DFT results

Within HSE06, SiBr$_2$F$_2$ (No. 42) is found to have a ΔE$_f$ of -2.10 eV/atom.
PmCuGe (No. 187) was studied in r2SCAN, where its mass density equals 7.57 g/cc, its formation energy ΔE$_{cp}$ relative to the most competing phases equals 36 meV atom⁻¹ and its density of states at the Fermi energy equals 0.41 per eV per atom.
Within PBEsol+DMFT at 600 K with a fixed double counting, CaTiS$_2$ (No. 166) (double counting: fixed, kelvin: 600) is found to have a smaller of the magnetic-ion shares of the valence and conduction band edge states in DMFT, taken as 0 when no gap exists or a wide band sets it of 0.0 %.
Ca$_{12}$Pt$_2$Cd$_3$ (No. 139) was studied in r2SCAN, where its ΔE$_f$ equals -0.41 eV/atom.
LiRuO$_2$ (No. 58) (double counting: following, kelvin: 600) was studied in PBEsol+DMFT at 600 K, where its smaller of the magnetic-ion shares of the valence and conduction band edge states in DMFT, taken as 0 when no gap exists or a wide band sets it equals 0.0 %.
Within r2SCAN, Th$_4$Pa$_3$Ru$_3$ (No. 63) (remark: the magnetic order is undecided) is found to have a maximum local magnetic moment of 0.27 μ_B, a spontaneous magnetization of 0.05 T, a modulus of the electron spin polarization P(E$_F$) of 8 % and an energy advantage of parallel spin alignment over the best alternative arrangement of 0.0 meV per magnetic atom.
FeNiBe$_4$ (No. 123) (non-spin-polarized) was studied in r2SCAN, where its mass density equals 4.95 g/cc, its cohesive energy (E$_{coh}$) equals 4.20 eV/atom and its density of states at the Fermi energy equals 0.71 per eV per atom.
Within PBE, Gd$_2$FeB$_6$ (No. 51) is found to have a rigidity modulus of 144.3 GPa and an E of 342 GPa.
RbBiP$_2$O$_7$ (No. 8) was studied in r2SCAN, where its ΔE$_f$ equals -2.22 eV/atom.
Within HSE06, PaCl$_4$F (No. 9) is found to have a calculated bandgap energy of 3.89 eV.
TbTe (Fm-3m) was studied in r2SCAN+rVV10, where its mass density equals 8.20 g/cc, its formation energy ΔE$_{cp}$ relative to the most competing phases equals 33 meV atom⁻¹ and its density of states at the Fermi energy equals 0.54 per eV per atom.
Within r2SCAN+rVV10, Na$_2$NiC$_2$ (No. 164) is found to have an atomic volume of 16.5 Å³ per atom.
Within r2SCAN+rVV10, Ta$_3$NiSe (No. 26) is found to have a ΔE$_f$ of -0.29 eV/atom.
Ti₂KF₆ (#225) was studied in r2SCAN+U, where its atomic volume equals 15.2 Å³ per atom.
NaVSiO5 (C2/c) (compare: mixture) was studied in PBEsol against the same mixture, where its PBEsol energy relative to the mixture of competing phases equals 76 meV atom⁻¹.
CaPt$_6$B$_2$ (No. 63) was studied in PBE, where its net magnetic moment μ equals 0.00 μB/atom.
CuSiO$_2$F$_2$ (No. 11) was studied in r2SCAN+rVV10 (remark: the magnetic order is undecided), where its maximum local magnetic moment equals 0.73 μ_B, its spontaneous magnetization equals 0.16 T and its energy advantage of parallel spin alignment over the best alternative arrangement equals 0.0 meV per magnetic atom.
Rb$_2$Pd$_3$F$_{12}$ (No. 81) was studied in r2SCAN, where its atomic volume equals 16.5 Å³ per atom.
Within r2SCAN, CuTa$_3$Se$_6$ (No. 189) is found to have a maximum local magnetic moment of 0.17 μ_B, a spontaneous magnetization of 0.00 T, a modulus of the electron spin polarization P(E$_F$) of 0.0 % and an energy advantage of parallel spin alignment over the best alternative arrangement of -3 meV per magnetic atom.
TlAsF$_6$ (No. 148) was studied in an optimally tuned hybrid (PBE-based, with a spin-orbit correction), where its calculated E$_g$^dir − E$_g$ (optimally tuned hybrid) equals 0.13 eV.
KNa$_2$P (No. 225) was studied in r2SCAN, where its optical dielectric constant calculated with r2SCAN equals 5.75.
Nb$_2$Pb$_{15}$Se$_3$ (No. 187) was studied in r2SCAN, where its net magnetic moment μ equals 0.00 μB/atom.
BaHfSe$_3$ (No. 62) was studied in r2SCAN+rVV10, where its calculated bandgap energy equals 1.22 eV.
Na$_3$CrF$_6$ (No. 146) was studied in r2SCAN+U, where its atomic volume equals 12.6 Å³ per atom. When Na3CrF6 (P21/c) is measured, the volume is 12.39 Å³/atom (diffraction).
Within r2SCAN, Cd$_3$Fe(SO$_4$)$_4$ (No. 6) (remark: the magnetic order is undecided) is found to have a maximum local magnetic moment of 3.49 μ_B and a spontaneous magnetization of 0.16 T.
Within HSE06, NaIO$_4$ (No. 14) is found to have a calculated min. direct gap of 2.92 eV.
SbF$_5$ (No. 36) was studied in r2SCAN+U, where its atomic volume equals 16.7 Å³ per atom.
Cs$_2$AgCl$_4$ (No. 11) was studied in HSE06, where its net magnetic moment μ equals 0.00 μB/atom.
MnThF$_8$ (No. 38) was studied in r2SCAN, where its maximum local magnetic moment equals 2.30 μ_B, its spontaneous magnetization equals 0.00 T and its energy advantage of parallel spin alignment over the best alternative arrangement equals -12 meV per magnetic atom.
Within r2SCAN+rVV10, Cs4PtCl2 (I4/mmm) is found to have a mass density of 4.90 g/cc, a formation energy ΔE$_{cp}$ relative to the most competing phases of 54 meV atom⁻¹ and a cohesive energy (E$_{coh}$) of 3.03 eV/atom.
ordered W$_{0.5}$Mo$_{0.5}$NiIr (No. 11) was studied in LDA, where its ΔE$_f$ equals -0.22 eV/atom.
orthorhombic perovskite CsSrCl$_3$ was studied in PBE, where its ΔE$_f$ equals -2.36 eV/atom.